{"formula": "trigonal SrZrTeO6", "sg": "P312, no. 149", "case": "neutral O vacancy defect (v_O)", "xc": "DFT (r2SCAN)", "ΔM_tot per vacancy [μ_B]": 0.00}
{"formula": "tetragonal Rb3Ge4", "sg": "P-4, no. 81", "xc": "DFT (r2SCAN)", "average volume per atom [Å³/atom]": 39.1}
{"formula": "ScAlO3 perovskite", "sg": "Pnma", "xc": "hybrid DFT (HSE06)", "calculated smallest direct band-gap energy Eg,dir [eV]": 6.77}
{"formula": "trigonal Ti2SnO6", "sg": "P-31m, no. 162", "xc": "r2SCAN+rVV10", "total magnetic moment per atom [μ_B/atom]": 0.00}
{"formula": "MgNi15Si8O32", "sg": "C2/m", "xc": "r2SCAN+U", "E_f [eV/atom]": -2.12}
{"formula": "KBa", "sg": "R-3m", "case": "(0001) surface", "xc": "DFT (r2SCAN)", "WF [eV]": 2.29}
{"formula": "monoclinic Ca3Ga2P4(0 1 0)", "sg": "C2/c, no. 15", "xc": "DFT (r2SCAN)", "surface formation energy [J m-2]": 0.70}
{"formula": "stannite-type Cu2HgGeS4", "expt.": "volume = 19.84 Å³/atom (diffraction)", "xc": "r2SCAN+rVV10", "average volume per atom [Å³/atom]": 19.6}
{"formula": "Sr2ScGaO5", "sg": "Ima2", "xc": "DFT (r2SCAN)", "hydrogenic donor binding energy [meV]": 41.0, "orbit radius of a donor electron in the hydrogenic model [Å]": 11.4, "static relative permittivity εr screening a point charge": 15.2}
{"formula": "CuAl3As2Se2", "sg": "P-4m2", "xc": "hybrid DFT (HSE06)", "calculated smallest direct band-gap energy Eg,dir [eV]": 2.05, "calculated band gap with SOC [eV]": 1.99, "crystallographic density Dx [g cm⁻³]": 4.19, "formation energy with respect to competing phases [meV per atom]": 11}
{"formula": "orthorhombic Ti4Ni2As3", "sg": "Amm2, no. 38", "xc": "DFT (r2SCAN)", "E_f [eV/atom]": -0.86}
{"formula": "orthorhombic La3Cu4Ge4(1 1 2)", "sg": "Immm, no. 71", "xc": "DFT (r2SCAN)", "surface formation energy [J m-2]": 1.17}
{"formula": "monoclinic TlAgHgSe3(0 0 1)", "sg": "Cm, no. 8", "xc": "DFT (r2SCAN)", "remark": "on the Ag side of (001), next to Se", "dissociative adsorption barrier of gas-phase H2 (r2SCAN) [eV]": 1.216, "r2SCAN saddle-point energy for H2 dissociation [eV]": 1.22}
{"formula": "triclinic Y4Zr3O12", "sg": "P-1, no. 2", "xc": "r2SCAN+rVV10", "shear elastic modulus [GPa]": 81, "Young's modulus E [GPa]": 211}
{"formula": "wurtzite lithium bromide", "expt.": "LiBr (Fm-3m): bulk modulus = 24.1 GPa (ultrasonic)", "xc": "DFT (r2SCAN)", "incompressibility [GPa]": 21}
{"formula": "Ti15RuS32", "sg": "R-3m", "xc": "DFT (r2SCAN)", "incompressibility [GPa]": 51}
{"formula": "τ-boride U2Co21B6", "xc": "DFT (r2SCAN)", "largest site-resolved magnetic moment [μ_B]": 1.99, "saturation magnetization [T]": 0.93, "magnitude of the spin polarization at the Fermi level [%]": 78}
{"formula": "orthorhombic Zr3GeC", "sg": "Cmcm, no. 63", "xc": "DFT (r2SCAN)", "total magnetic moment per atom [μ_B/atom]": 0.00}
{"formula": "rhombohedral KHoS2", "sg": "R-3m, no. 166", "xc": "r2SCAN, averaged at 300 K, over all directions", "⟨mh*⟩ [m_0]": 0.86}
{"formula": "Th2Ir4Ga3", "sg": "Cmce", "xc": "DFT (r2SCAN)", "ρ(300 K) [μΩ cm]": 80.3}
{"formula": "orthorhombic ScSeF(0 4 1)", "sg": "Cmcm, no. 63", "xc": "DFT (r2SCAN)", "surface formation energy [J m-2]": 0.46}
{"formula": "tuite (tricalcium phosphate)", "case": "nonmagnetic calculation", "expt.": "Ca3(PO4)2 (phase not stated): cohesive energy = 7278 kJ/mol (298 K, standard enthalpy of atomisation); Ca3(PO4)2 (γ (tuite), R-3m): density = 3.447 g/cm³ (polycrystal, natural mineral, X-ray density for ideal composition, synchrotron X-ray diffraction)", "xc": "DFT (r2SCAN)", "crystallographic density Dx [g cm⁻³]": 3.48, "cohesion energy [eV/atom]": 5.87}
{"formula": "Zr3MoN6", "sg": "Cmc21", "case": "(110) surface", "xc": "DFT (r2SCAN)", "VBM depth below vacuum [eV]": 5.42}
{"formula": "tetragonal ordered Hg0.5Zn0.5S", "sg": "I-42d, no. 122", "xc": "hybrid DFT (HSE06)", "calculated smallest direct band-gap energy Eg,dir [eV]": 1.62, "calculated band gap with SOC [eV]": 1.62}
{"formula": "tetragonal La3Ni2B2N3", "sg": "I4/mmm, no. 139", "xc": "DFT (r2SCAN)", "E_f [eV/atom]": -1.15}
{"formula": "tetragonal Hf3Al2", "sg": "P4_2/mnm, no. 136", "xc": "r2SCAN+rVV10", "E_f [eV/atom]": -0.38}
{"formula": "orthorhombic Li2MgSiSe4(0 1 0)", "sg": "Pmn2_1, no. 31", "xc": "DFT (r2SCAN)", "surface formation energy [J m-2]": 0.23}
{"formula": "orthorhombic ZrSe5", "sg": "Cmcm, no. 63", "xc": "r2SCAN+D4", "energy per unit area required to peel a layer from the bulk [meV Å⁻²]": 13.78}
{"formula": "cubic sodium fluoride", "sg": "F-43m, no. 216", "expt.": "NaF (NaCl structure, Fm-3m): band gap = 11.6 eV", "xc": "hybrid DFT (HSE06)", "calculated smallest direct band-gap energy Eg,dir [eV]": 7.66}
{"formula": "tetragonal V2Pt3", "sg": "I4/mmm, no. 139", "xc": "DFT (r2SCAN)", "shear elastic modulus [GPa]": 115, "Young's modulus E [GPa]": 295}
{"formula": "Nd2Sn2O7", "sg": "Fd-3m", "expt.": "band gap = 3.5 eV (pyrochlore)", "xc": "r2SCAN0", "remark": "4f levels left out", "calculated E_gap [eV]": 5.84}
{"formula": "orthorhombic MgIrO4(0 1 0)", "sg": "Cmmm, no. 65", "xc": "PET-MAD, on structures that it relaxed and DFT didn't", "remark": "on (010), next to O", "co-adsorption energy of neighbouring H2O fragments from a machine-learning interatomic potential at its own optimised geometries [eV]": 0.24}